{"formula": "hexagonal ScPo", "sg": "P63/mmc", "xc": "hybrid DFT (HSE06)", "lowest optical phonon at the zone centre (negative if imaginary) [cm⁻¹]": 89.68}
{"formula": "rhombohedral MgCN2", "sg": "R-3m", "case": "uniaxial [11-20] strain of -1%", "xc": "DFT (LDA)", "volume [Å³ per atom]": 10.5}
{"formula": "Zr3GeO8", "sg": "C2/m", "expt.": "Zr3GeO8 (I-42m): volume 10.91 Å³/atom (diffraction)", "xc": "DFT-PBEsol", "volume [Å³ per atom]": 11.9}
{"formula": "monoclinic SrCa2PbTeSe3", "sg": "Pm", "xc": "hybrid DFT (HSE06)", "remark": "without LO-TO splitting", "highest zone-center phonon frequency [cm⁻¹]": 219}
{"formula": "tetragonal Rb2CdBr4", "sg": "I4/mmm", "xc": "hybrid DFT (HSE06)", "lowest optical phonon at the zone centre (negative if imaginary) [cm⁻¹]": 19.37}
{"formula": "tetragonal BaCuSn3", "sg": "I4mm", "case": "-1% biaxial strain parallel to (100)", "xc": "BEEF-vdW", "calculated band gap [eV]": 0.00}
{"formula": "rhombohedral ordered Ca2NBr0.5I0.5", "sg": "R-3m", "xc": "optB88-vdW", "calculated band gap [eV]": 2.35}
{"formula": "hexagonal LaSi2", "sg": "P6/mmm", "xc": "DFT (LDA)", "volume [Å³ per atom]": 20.6}